Calculated properties

| crystal | symmetry | functional | calculated band gap [eV] | observed |
|---|---|---|---|---|
| scheelite-type calcium molybdate | - | HSE | 4.87 | band gap 3.79 eV (tetragonal scheelite, powder, UV-vis diffuse reflectance) |
| Ti3C2 | R-3m | r²SCAN | 0.00 | - |
| Sc2MoO6 | P42/mnm, #136 | HSE | 3.10 | - |
| PbIn2O5 | Pnma, #62 | HSE | 1.42 | - |
| rhombohedral zinc indium sulfide | - | HSE | 1.10 | band gap 2.86 eV (single crystal, optical absorption at room temperature) |
| Mg2AsN3 | Cmc21, #36 | r²SCAN | 3.26 | - |
| silver metasilicate | P212121, #19 | GGA-PBEsol | 0.57 | - |
| HfMoN2 | Pnma | HSE | 0.00 | - |
| SrAg4Cd | P-6m2, #187 | GGA-PBEsol | 0.00 | - |
| YSbS3 | P21/m | HSE | 1.62 | - |
| rosiaite-type strontium metaantimonate | - | an optimally tuned hybrid with spin-orbit coupling | 5.93 | band gap 5.0 eV (powder, optical) |
| barium bismuth niobate | I4/mmm, #139 | DD-r²SCANH with spin-orbit coupling | 3.15 | band gap 3.3 eV (tetragonal) |